We ran MACE-MPA-0 (machine-learned potential) on tetragonal YAlN2 (space group P4/mmm, #123) and found that its shear modulus (Hill average) is 111.4 GPa, its Young's modulus (Hill average) is 273.9 GPa, its elastic constant C11 is 343.3 GPa, its elastic constant C12 is 68.70 GPa, its elastic constant C13 is 101.6 GPa and its elastic constant C33 is 287.6 GPa.
When Sn2GeSiO8 (space group Pm) (+1.5% biaxial strain in the (001) plane, other dimensions held) is calculated with DFT-LDA, the electron effective mass is 0.21 m_e.
When tetragonal ordered CuGa0.5Al0.5Se2 (space group I-4, #82) is calculated with GGA-PBEsol, the formation energy is -0.53 eV/atom.
In the lab, unstrained LiF (Fm-3m) shows a highest zone-centre phonon of 305.2 cm⁻¹. When LiF (+0.5% biaxial strain in the (001) plane) is calculated with GGA-PBE (remark: without LO-TO splitting), the highest zone-center phonon is 285 cm-1.
When Ni2AuInBi (space group P3m1) is calculated with LAK, the density of states within about 0.2 eV of the Fermi level is 0.353 states/eV per atom.
We ran GGA-PBE on tetragonal ordered Cd0.5Zn0.5Se (space group P-4m2, #115) and found that its hole mass (harmonic mean over directions) is 0.169 m_e.
We ran GGA-PBEsol on K2Au2Zr2PN3 (space group Fmm2) and found that its formation energy is -0.57 eV/atom.
When TaW2 (space group Fmmm) is calculated with GGA-PBE, the volume is 16.7 Å³/atom.